crystal	symmetry	method	theoretical Eg [eV]	measured
BrLaS	Pnma, orthorhombic	hybrid DFT (HSE06)	3.65	-
GeO₅SnSr	C2/c, monoclinic	hybrid DFT (HSE06)	4.35	-
Si₂Ta	Cmcm, orthorhombic	r2SCAN+rVV10	0.00	Si2Ta (P6422): band gap = 0 eV (a metal, no gap)
wurtzite AlSb	P63mc	hybrid DFT (HSE06)	1.60	AlSb (F-43m): band gap = 1.65 eV (indirect)
AlGaSb₂Sn	Pnma, orthorhombic	HSE06+D3	0.87	-
Rb2AgAsCl6	Fm-3m	DD-r2SCANH with spin-orbit coupling	2.88	-
α-KNO3	Pnma	hybrid DFT (HSE06)	5.00	-
F₂KOSc	P4/mmm, tetragonal	r2SCAN+rVV10	4.09	-
MoSeTe	P3̄m1, trigonal	hybrid DFT (HSE06)	0.96	-
RbIO3	Cmc21	hybrid DFT (HSE06)	3.83	RbIO3 (R3m): optical gap = 4.0 eV (at an unstated temperature)
F₄Tl₂Zn	I4/mmm, tetragonal	DD-r2SCANH with spin-orbit coupling	5.87	-
Ca₃Co₄Ge₄	I4̄3m, cubic	DFT (r2SCAN)	0.00	-
CuSi₂Sr₂Zn	P6̄m2, hexagonal	DFT (r2SCAN)	0.00	-
IKO₃	R3c, rhombohedral	hybrid DFT (HSE06)	3.95	IKO3 (P1): optical gap = 4.02 eV (single crystal, 298 K, optical absorption edge)
AuLiNa₂Se₂	Ibam, orthorhombic	hybrid DFT (HSE06)	3.04	-
In2AsP	P3m1	HSE06+D3	0.97	-
LiW2N4H3	R3m	hybrid DFT (HSE06)	1.61	-
I2O5	C2	DD-r2SCANH with spin-orbit coupling	4.90	-
LiMgO₄V	Imma, orthorhombic	DFT (r2SCAN)	3.68	LiMgO4V (Cmcm): band gap = 3.43 eV (powder, UV-Vis diffuse reflectance)
Hg₂O₈Te₂W	P1̄, triclinic	DFT (r2SCAN)	3.12	-
GaO₆Sr₂Ta	I4/m, tetragonal	GW (G0W0 from r2SCAN)	6.32	-
BrO₃Rb	R3m, rhombohedral	an optimally tuned hybrid with spin-orbit coupling	6.80	-
Rh2TlPb	Fm-3m	DFT (r2SCAN)	0.00	-
CsF₂H	Pmn2₁, orthorhombic	hybrid DFT (HSE06)	8.39	-